Computed values

compound, space group, case, functional, remark, result, experiment
chalcopyrite silver gallium selenide, -, "Cu at the Ag position (Cu_Ag), 1 out of 10", DFT (r2SCAN), -, a-axis length 5.962 Å; c lattice constant 11.04 Å; ⟨d⟩ from the doped site to its 4 NNs 2.450 Å; volumetric strain based on volume per atom -1.327 %, -
monoclinic ScInZnSe3(0 1 0), P2_1/m, slab thickness = 7.7 Å, N12, -, electron affinity 3.34 eV, -
tetragonal Ni2ZrGe2, P4/nmm, -, hybrid DFT (HSE06), -, theoretical band gap E_g 0.00 eV, -
tetragonal Ti4Pd4Zn(0 0 1), I4/mmm, slab thickness = 5.7 Å, r²SCAN+SOC, doubtful: it includes the strain energy of another functional's geometry, surface energy 1.92 J/m², -
W2IrRh, -, "(110)-oriented slab, ~8 Å thick, outermost Rh replaced by Co", HSEsol, doubtful, maximum spin magnetic moment on a single atom 1.788 μB, -
monoclinic In5AlP4As2, Pm, "Cd at the Al position (Cd_Al), 1 out of 4", PBEsol+D3(BJ), doubtful: it includes the strain energy of another functional's geometry, substitution energy 1.59 eV, -
rhombohedral Pd3Ni3In14, R3m, -, DFT (r2SCAN), -, a-axis length 13.22 Å; c lattice constant 8.085 Å, -
triclinic BiTeSe4, P-1, -, HSE06+D3(BJ), doubtful: it includes the strain energy of another functional's geometry, formation energy 0.02 eV atom⁻¹, -
trigonal MoCo3Si5(11-20), P3m1, slab thickness = 7.5 Å, DFT-PBEsol, -, theoretical band gap E_g 0.00 eV, -
monoclinic SrAgCrSe3, P2_1/m, -, DFT (r2SCAN), -, a-axis length 7.667 Å; unit-cell edge length b 3.991 Å; c lattice constant 9.313 Å, -
trigonal La3RhIn3Si2, P31m, "Al at the In position (Al_In), 1 out of 9", r²SCAN+SOC, doubtful: it includes the strain energy of another functional's geometry, substitution energy 0.03 eV, -
Nb2AuC, P63/mmc, "N substituting for C, 1 in 8", DFT-PBEsol, -, density of states within about 0.4 eV of the Fermi energy 0.514 states/eV per atom, -
monoclinic Ni3GeSi2, P2_1/m, "neutral Ge vacancy (V_Ge), 24-site supercell", DFT (LDA), -, density of states within about 0.4 eV of the Fermi energy 0.281 states/eV per atom, -
monoclinic KAsF6 (potassium hexafluoroarsenate), C2/m, "(0 0 1) surface, slab thickness = 16.8 Å", HSE12, -, theoretical band gap E_g 9.08 eV, -
monoclinic Ba2SiO2S2, P2_1/m, "As at the S position (As_S) (5-fold site), 1 out of 8", M05-2X, -, theoretical energy gap between occupied and unoccupied states 3.816 eV; net μ_spin per cell 1 μB; maximum spin magnetic moment on a single atom 0.391 μB, -
orthorhombic RbNa2AuO2(0 0 1), Pnnm, slab thickness = 10.1 Å, hybrid DFT (HSE06), -, ionization energy 3.80 eV, -
orthorhombic Y2Co2Zn(1 0 0), Immm, slab thickness = 8.1 Å, DFT (r2SCAN), -, surface energy 1.44 J/m², -
triclinic Hf2Zr16Zn3N3, P1, intermediate pair configuration, hybrid DFT (HSE06), doubtful: it includes the strain energy of another functional's geometry, pair interaction energy E_int (negative values indicate attraction) 0.060 eV, -
Pt3Zn2, R-3m, "(10-11) surface, 7.3 Å film", DFT (r2SCAN), -, surface energy 1.75 J/m², -
Fe6Al3InSi6, P1, -, hybrid DFT (HSE06), -, volume 12.2 Å³ per atom, -
rhombohedral GdTlSe2, R-3m, -, DFT-PBEsol, -, a-axis length 4.152 Å; c lattice constant 22.75 Å, "a = 4.23, c = 23.13 Å (α-NaFeO2 type)"
AlB2-type scandium diboride, -, -, DFT-PBEsol, -, formation energy -0.89 eV atom⁻¹, "formation enthalpy = -307 kJ/mol (298 K, solute-solvent drop calorimetry)"
rhombohedral barium bismuthate, R-3, "Y at the Ba position (Y_Ba), 1 out of 6", DFT-PBEsol, -, density of states within about 0.4 eV of the Fermi energy 0.119 states/eV per atom, -
orthorhombic Hf2V3W4, Immm, -, DFT (r2SCAN), -, mean nearest-neighbour (NN) distance of vanadium for a coordination number of 14 2.940 Å, -
monoclinic Nb2TiC3, C2/m, "O at the C position (O_C) (site 1 of 2), 1 out of 18", DFT (r2SCAN), -, substitution energy -3.44 eV, -
Sc3Ir2NiSn3, P-62m, -, hybrid DFT (HSE06), -, formation energy -0.93 eV atom⁻¹, -
orthorhombic Ti5Al, Cmmm, -, hybrid DFT (HSE06), -, formation energy -0.14 eV atom⁻¹, -
monoclinic Tl2ReCl2Br4(0 0 1), C2/m, slab thickness = 5.9 Å, HLE16, not the ground state, ionization energy 7.93 eV, -
monoclinic AlBN2(0 1 0), Pc, slab thickness = 11.3 Å, hybrid DFT (HSE06), -, theoretical band gap E_g 4.07 eV, -
MoTe2, P-6m2, "sheet, 1 layer", hybrid DFT (HSE06), -, theoretical smallest direct gap 1.480 eV; reciprocal of the direction-averaged inverse hole effective mass 0.560 m₀, bulk MoTe2 (P63/mmc): smallest direct gap = 1.06 eV (spectroscopic ellipsometry)
Ti2Ru3Ni2Al3, P4mm, "(110) surface, 4.3 Å film", DFT (r2SCAN), -, work function 4.61 eV, -
La2PtAl, R3m, "(11-20) surface, 9.1 Å film", DFT (r2SCAN), -, work function 3.25 eV, -